{"formula": "CuCrO2", "sg": "R-3m", "experimental value": "band gap 3.2 eV", "xc": "PBE0", "remark": "not the ground state", "calculated bandgap energy [eV]": 3.72}
{"formula": "TaWMoS6", "sg": "P3m1", "case": "-0.75% biaxial strain in the (0001) plane", "xc": "r2SCAN", "calculated bandgap energy [eV]": 0.00}
{"formula": "NaZnP", "sg": "P6_3mc", "xc": "BLYP", "calculated bandgap energy [eV]": 0.63}
{"formula": "HfTi3O8", "sg": "P-4m2", "xc": "PBEsol", "calculated bandgap energy [eV]": 2.36}
{"formula": "Al3P2As", "sg": "P3m1", "case": "on the lattice of Ga3P2As", "xc": "PBE+D3", "calculated bandgap energy [eV]": 1.41}
{"formula": "ZrTaNb4N6", "sg": "C2/m", "xc": "PBEsol", "calculated bandgap energy [eV]": 0.00}
{"formula": "zinc-blende vanadium(III) nitride", "experimental value": "VN (NaCl type, Fm-3m): band gap 0 eV (a metal, no gap)", "xc": "TPSS", "calculated bandgap energy [eV]": 0.00}
{"formula": "Co3PdSiGe", "sg": "Pm", "xc": "revPBE", "calculated bandgap energy [eV]": 0.00}
{"formula": "Swarts reagent (SbF3)", "sg": "Fm-3m", "experimental value": "SbF3 (Ama2): optical gap 4.3 eV (UV-vis-NIR absorption edge)", "xc": "HSE06@PBE", "calculated bandgap energy [eV]": 5.29}
{"formula": "K2TaNbO6", "sg": "P4/mmm", "case": "strained +1.5% in shear between [110] and [001]", "experimental value": "unstrained KTa0.5Nb0.5O3 (alloy): band gap 3.6 eV", "xc": "HSE06@PBE", "calculated bandgap energy [eV]": 3.49}
{"formula": "MgZn3O4", "sg": "Amm2", "case": "under uniaxial strain of +1.5% in the [001] direction", "experimental value": "MgZn3O4 (alloy, P63mc): band gap 3.83 eV (film, optical absorption)", "xc": "HSE06@PBE", "calculated bandgap energy [eV]": 2.97}
{"formula": "SnHfO4", "sg": "P-42_1m", "xc": "r2SCAN", "calculated bandgap energy [eV]": 3.35}
{"formula": "AlB2N3", "sg": "Fmm2", "xc": "LAK", "calculated bandgap energy [eV]": 3.61}
{"formula": "GeSi3", "sg": "P3m1", "case": "+1.2% (0001) biaxial strain", "xc": "PBE0@PBE", "calculated bandgap energy [eV]": 1.40}
{"formula": "gallium monophosphide (GaP)", "sg": "R-3m", "case": "+3.6% (0001) biaxial strain", "experimental value": "GaP (phase not stated): band gap 2.26 eV (indirect, p-type)", "xc": "PBEsol", "calculated bandgap energy [eV]": 0.66}
{"formula": "Ge7C5", "sg": "R3", "xc": "HSE06@PBE", "calculated bandgap energy [eV]": 1.16}